Simulation summary

compound & symmetry & system & observed & method & remark & calculated smallest direct gap [eV] \\
\hline
orthorhombic magnesium silicon nitride & Pna2$_{1}$ & - & MgSiN2 (Pna21): smallest direct gap 6.35 eV (film, optical transmittance) & HSE06@PBE & - & 6.150 \\
Ga1 In1 O3 & R$\bar{3}$ & under biaxial strain of +1.2% in the (0001) plane & unstrained Ga1 In1 O3 (β-Ga2O3 type, C2/m): band gap 3.3 eV (approximate) & HSE06@PBE & - & 3.358 \\
Al1 Ga1 S3 & R$\bar{3}$c & - & - & HSE06@PBE & - & 2.470 \\
strontium hydride fluoride (SrHF) & F$\bar{4}$3m & - & - & HSE06@PBE & - & 5.977 \\
InAlN2 & R3m & on the lattice of InGaN2 & Al0.5In0.5N (alloy, wurtzite, P63mc): optical gap 2.56 eV (film, sputtered on sapphire, degenerate n-type 10^20-10^21 cm-3, Burstein-Moss shifted) & HSE06 & - & 1.794 \\
paraelectric lithium niobate & - & external pressure of 10 GPa & LiNbO3 (R3c) at ambient pressure: smallest direct gap 4.3 eV (single crystal, 298 K, direct transition) & HSE06@PBE & - & 4.659 \\
O6 Pb2 Sn1 Ti1 & P4mm & - & - & r2SCAN+rVV10 & - & 2.786 \\
N3 Nb2 Ta1 & Cm & - & - & PBE & - & 0.661 \\
C2 Si1 Ti1 & P3m1 & - & - & PBEsol & - & 1.013 \\
Mo1 S2 Se6 W3 & P3m1 & uniaxial strain ε = +2.4% along [11$\bar{2}$0] & - & GFN1-xTB (tight binding) & - & 1.299 \\
bismuth indate (BiInO$_{3}$) & R32 & [1$\bar{1}$00]–[11$\bar{2}$0] shear strain: +2.25% & - & PBE0@PBE & - & 3.514 \\
Ce3 O8 Zr1 & C2/c & - & - & PBE & - & 2.094 \\
NaTlSb2Te4 & C2/m & - & - & PBEsol & - & 0.687 \\
ThTi2O6 & C2/m & +3% uniaxial strain along [001] & - & HSE03 & - & 4.640 \\
C2 K1 La1 O6 & Cm & under biaxial strain of +1.5% in the (001) plane & - & HSE06@PBE & doubtful & 7.914 \\
Br1 Ge1 I1 & - & freestanding sheet & - & HSE06@PBE & - & 3.509 \\
Br1 I1 Rb2 & P4/mmm & - & - & PBEsol & - & 3.913 \\
alpha-NaOH & Cmcm & +4.5% biaxial strain in the (001) plane & - & GW (G0W0@PBE) & - & 5.554 \\
1T-tin diselenide & - & under biaxial strain of -1% in the (0001) plane & unstrained SnSe2 (CdI2 type, P-3m1): smallest direct gap 1.97 eV (single crystal, 77 K, allowed direct transitions, optical absorption edge) & HSE06@PBE & - & 1.763 \\
C1 Ge3 Ru4 & R3 & - & - & HSE06@PBE & doubtful: the step to a band edge, which was taken from another method's bands, may not hold here & 0.568 \\
Au1 Br2 Cl1 Na2 & P3m1 & - & - & PBEsol & - & 1.163 \\
Cd1 F4 Mg1 & Cmmm & - & - & PBEsol & - & 4.292 \\
As3 N5 & Imm2 & under biaxial strain of +1.2% in the (100) plane & - & PBE0@PBE & - & 3.627 \\
GaAlN2 & R-3m & -2% biaxial strain in the (0001) plane & - & PBE0@PBE & - & 5.241 \\
Ba1 K2 Si4 & Ima2 & uniaxial strain ε = +2.4% along [010] & - & PW91 & - & 1.351 \\
zirconium silicate (ZrSiO$_{4}$) & I$\bar{4}$m2 & - & - & PBEsol & - & 3.482 \\
Ge1 O4 Sn1 & Cmmm & - & - & GW (G0W0@PBE) & - & 2.661 \\
Cu1 Ga1 Hf1 O6 Ti1 & R3 & cell parameters taken from CuAlHfTiO$_{6}$ & - & PBE0 & - & 3.152 \\
otavite (cadmium carbonate) & R$\bar{3}$c & under biaxial strain of +4.5% in the (0001) plane & - & rVV10 & - & 2.962 \\
Sb2 Se2 Te1 & - & freestanding sheet & - & HSE06@PBE & - & 1.368 \\
Mo4 S3 Se5 & P3m1 & P3m1-type order, 30% pairs of dissimilar atoms & - & LDA & - & 1.164 \\
cubic boron phosphide & - & under biaxial strain of +0.8% in the (001) plane & BP (F-43m): smallest direct gap 4.25 eV (film, photo- and electroreflectance) & GW (G0W0@PBE) & - & 4.133 \\